Simulation summary

Crystal  Symmetry  Case  Theory  Remark  Result  measured
monoclinic RbKS5  Cm  at 3 GPa  DFT-r2SCAN  -  wavenumber of the lowest-lying optical phonon at the Brillouin zone centre (negative if imaginary) 59.80 cm⁻¹; orientationally averaged electronic relative permittivity εr,∞ 4.175; orientationally averaged refractive index in the long-wavelength limit 2.043  -
zinc blende BeSe  -  at 5 GPa  r2SCAN+D4  without LO-TO splitting  top zone-centre optical mode 544 cm⁻¹  BeSe (F-43m): highest zone-centre phonon 501 cm⁻¹ (film, Raman scattering)
NiAu2  I4/mmm  -  BEEF-vdW  doubtful: the average over energy may be far from the value at the Fermi level itself, and can even change the other way  electronic DOS in a window of about ±0.2 eV centered on the Fermi energy 0.907 states/eV per atom; mean Fermi velocity ⟨vF⟩ 3.291 10⁵ m/s  -
trigonal ZrMoSe3Te  P3m1  at 1 GPa  r2SCAN+rVV10  -  volume per atom 23.4 Å^3/atom  -
tetragonal Rh2ZnGe  P4/mmm  -  AM05  -  wavenumber of the lowest-lying optical phonon at the Brillouin zone centre (negative if imaginary) 103.0 cm⁻¹  -
LuNa2GaS4  I-4  -  DFT-r2SCAN  -  wavenumber of the lowest-lying optical phonon at the Brillouin zone centre (negative if imaginary) 87.26 cm⁻¹; orientationally averaged electronic relative permittivity εr,∞ 3.868; orientationally averaged refractive index in the long-wavelength limit 1.967; birefringence Δn (ne − no) 0.010  -
Ba2Sr2CaO5  Cm  -  DFT-r2SCAN  -  average distance d_avg from Sr to the 6 nearest atoms 2.618 Å; average distance d_avg from Ba to the 6 nearest atoms 2.700 Å  -
moganite (SiO2)  C2/c  +1% biaxial strain in the (010) plane  DFT-PBEsol  -  total (electronic + ionic) dielectric constant 4.5  unstrained SiO2 (amorphous, quartz glass): static permittivity 3.8